Nb-Ru-Cu compound NbRuCu in I4mm, no. 107
functional: SG4
density of states within about 0.2 eV of the Fermi level: 0.716 states/eV per atom
mean Fermi velocity: 2.019 10⁵ m/s
shear modulus (Hill average): 62.59 GPa
Young's modulus (Hill average): 171.6 GPa
elastic constant C11: 262.7 GPa
elastic constant C12: 238.1 GPa

Rh2O3(II)-type Fe2O3, +1% strain along [100], no Poisson relaxation
functional: HSE06
theoretical band gap: 2.2 eV
experiment: unstrained Fe2O3 (hematite (alpha), R-3c): band gap 1.87 eV (powder, UV-visible diffuse reflectance spectroscopy)

Sr5Ca in P4/mmm
functional: PBEsol+D3(BJ)
volume: 47 Å³ per atom

zinc tin arsenide Zn2SnAs3 in Cm, no. 8, Imm2 configuration
functional: r2SCAN
density: 5.446 g/cm³
mean distance to the nearest neighbour: 2.472 Å

Al3B3N4Sb2 in P3m1, no. 156
functional: LDA
remark: doubtful: it includes the strain energy of another functional's geometry
formation energy: -0.4 eV per atom

strontium molybdenum tungsten sulfide SrMoW5S8 in P1, no. 1, 10 GPa
functional: r2SCAN
volume: 17 Å³ per atom

thallium tantalum oxide TlTaO4 in P2/c, no. 13
functional: r2SCAN
hole mass (harmonic mean over directions): 0.976 m_e
shear modulus (Hill average): 54.12 GPa
Young's modulus (Hill average): 145.6 GPa
Poisson's ratio (Hill average): 0.345
longitudinal speed of sound in a polycrystal: 4.868 km/s

Ta2Ag in Fmmm
functional: MACE-MPA-0 (machine-learned potential)
volume: 18 Å³ per atom